Computed values

r2SCAN run on Ca2Ni3B6 [Cmmm] (remark: metallic, and in good metals electrons carry most of the heat) finished: Pugh's ratio B/G = 1.32, longitudinal sound velocity = 8.49 km/s, sound velocity v_T (shear mode) = 5.22 km/s, average sound speed v_avg = 5.76 km/s, Debye temperature θ_D = 783 K, minimum lattice thermal conductivity κ_min = 2.2 W m-1 K-1
HSE06 run on K2Sb2(SO4)F6 [P2_1/c] finished: calculated smallest valence-to-conduction band separation at the same k-point = 5.82 eV, calculated band gap in the presence of spin-orbit coupling = 5.77 eV, calculated spin-orbit-corrected direct band-gap energy = 5.77 eV
r²SCAN+rVV10 run on Ba4BiP2 [I-42d] finished: Ba–P nearest-neighbor distance = 3.22 angstrom, Ba–Bi nearest-neighbor distance = 3.44 angstrom
r2SCAN run on Hf2Ru5ZnB2 [P4/mbm] finished: unscreened free-carrier plasma energy ħω_p = 3.60 eV, minimum unscreened ħω_p over polarizations = 2.92 eV, energy of the lowest plasmon mode = 15.01 eV, solar absorptance of an opaque sample = 46 %, daylight transmittance of a 10 nm film = 26 %, width of the photon-energy range with hyperbolic dispersion = 0.00 eV
r2SCAN run on BaLaPd2Sn4 [Amm2] (remark: metallic, and in good metals electrons carry most of the heat) finished: Pugh's ratio B/G = 2.31, longitudinal sound velocity = 3.78 km/s, sound velocity v_T (shear mode) = 1.98 km/s, average sound speed v_avg = 2.21 km/s, Debye temperature θ_D = 221 K, minimum lattice thermal conductivity κ_min = 0.48 W m-1 K-1
r²SCAN+rVV10 run on Nb2PdTe6 [C2/m] finished: V_zz(Pd) = -2.77 ×10²¹ V/m², electric field gradient asymmetry η at the palladium nucleus = 0.49, magnitude of the Pd quadrupole coupling constant = 44.1 MHz, highest-frequency Pd NQR line = 12.7 MHz, V_zz(Nb) = 3.74 ×10²¹ V/m², electric field gradient asymmetry η at the niobium nucleus = 0.26
HSE06 run on RbKRhF6 [P3m1] finished: calculated band gap E_g = 2.29 eV
r2SCAN run on La2Ni3P [Fmmm] finished: average volume per atom = 19.2 Å3/atom
r2SCAN run on Zr6AlSb2 [P-62m] finished: unscreened free-carrier plasma energy ħω_p = 2.00 eV, minimum unscreened ħω_p over polarizations = 1.39 eV, energy of the lowest plasmon mode = 16.54 eV, plasmonic FOM (−Re ε/Im ε) at 633 nm = 0.23, solar absorptance of an opaque sample = 46 %, daylight transmittance of a 10 nm film = 30 %
HSE06 run on CaIrTeO6 [P-31c] finished: magnitude of the largest Ir magnetic moment within atomic spheres = 0.49 μ_B, magnitude of the largest O magnetic moment within atomic spheres = 0.12 μ_B
r²SCAN+rVV10 run on La3As2 [R-3m] finished: largest spin magnetic moment in an atom-centered sphere = 0.29 μ_B
r2SCAN run on Na2YMnSe4 [P2/m] finished: Mn–Se nearest-neighbor distance = 2.63 angstrom, Y–Se nearest-neighbor distance = 2.82 angstrom, Na–Se nearest-neighbor distance = 2.92 angstrom
r2SCAN run on Bi2InO5 [Pnma] finished: average volume of bismuth atoms by Bader partitioning = 17.4 Å^3, average volume of indium atoms by Bader partitioning = 12.9 Å^3, average volume of oxygen atoms by Bader partitioning = 14.2 Å^3
r2SCAN run on TiNb3In2C2 [P3m1] finished: ε_1 at 633 nm = 8.0, ε″(633 nm) = 17
r2SCAN run on PdPtZnAl [F-43m] finished: B_0 = 184 GPa
r2SCAN run on Hf3Mn2Ga4 [C2/m] finished: formation energy from the elements = -0.42 eV per atom
r2SCAN run on YbCr2Si2 [I4/mmm] finished: electron occupation of the 3p subshell per silicon atom = 3.1, occupied Si 3p band centre relative to E_F = -2.97 eV
r²SCAN+U run on La2NiGaO6 [P2_1/c] finished: net spin moment = 0.10 Bohr magnetons per atom
r2SCAN run on Sr2AuAl7 [P4mm] finished: Im ε_inter at ħω = 0.5 eV = 45, Im ε_inter at ħω = 0.75 eV = 40, Im ε_inter at ħω = 1 eV = 27, Im ε_inter at ħω = 1.25 eV = 23, Im ε_inter at ħω = 1.5 eV = 26, Im ε_inter at ħω = 2 eV = 28
r2SCAN run on Ba2Sn3 [Cmce] finished: ε_1 at 633 nm = 0.47, ε″(633 nm) = 18
r2SCAN run on Hf3CoGa3Ge2 [P-62m] finished: Co–Ga nearest-neighbor distance = 2.48 angstrom, Hf–Co nearest-neighbor distance = 2.59 angstrom, Ga–Ge nearest-neighbor distance = 2.62 angstrom
r2SCAN run on Pt4GaSn [P4/mmm] finished: formation energy from the elements = -0.47 eV per atom
r2SCAN run on Mg3InSn4 [P4/mmm] finished: position of the reflectivity dip = 390 nm, reflectance R(λ_dip) = 77 %
r²SCAN+rVV10 run on Ag2S3 [Fdd2] finished: band gap pressure coefficient = -166 meV/GPa, calculated band gap volume deformation potential = 3.89 eV, calculated V(∂E_g^dir/∂V) = 3.61 eV, hydrostatic bulk modulus = 23.4 GPa
r²SCAN+rVV10 run on CrMoTe4 [P1] finished: mean Bader charge on chromium atoms = 0.92 e, mean Bader charge on molybdenum atoms = 0.75 e, mean Bader charge on tellurium atoms = -0.42 e
r2SCAN run on Co2NiIrGa4 [R-3m] finished: net spin moment = 0.00 Bohr magnetons per atom
r2SCAN run on Y2Mg15Zn2 [R-3m] finished: mean Bader charge on yttrium atoms = 1.36 e, mean Bader charge on magnesium atoms = 0.97 e, mean Bader charge on zinc atoms = -1.43 e
r²SCAN+rVV10 run on Tl3Mn2Se4 [C2/c] finished: PDOS(E_F) of thallium 6s orbitals per eV per atom of Tl = 0.061, PDOS(E_F) of thallium 6p orbitals per eV per atom of Tl = 0.036, PDOS(E_F) of manganese 3d orbitals per eV per atom of Mn = 0.24, PDOS(E_F) of selenium 4p orbitals per eV per atom of Se = 0.33
r²SCAN+SOC run on Ba2SrTe3 [P-3m1] finished: spin-orbit-induced spin splitting in the valence band = 0.00 meV, VB spin-splitting coefficient α = 0.00 eV Å, conduction-electron spin splitting = 0.00 meV, conduction-band spin-splitting coefficient α = 0.00 eV Å
r2SCAN run on AuSn2 [R-3m] finished: shear modulus G = 13.3 GPa, modulus of elasticity in tension = 37.7 GPa, Poisson ratio = 0.41, ρ_calc = 9.57 g/cm^3, hydrostatic bulk modulus = 70.4 GPa, universal anisotropy index A^U = 1.1 [experimental value: AuSn2 (Pbca): Young's modulus = 103 GPa (nanoindentation); AuSn2 (ε, orthorhombic, Pbca): density = 10.07 g/cm³]
r2SCAN run on Cr2MnGa [Imm2] finished: density of states at the Fermi energy = 0.48 per eV per atom
r2SCAN run on Ba8Sb [I4/mmm] finished: ρ_calc = 3.95 g/cm^3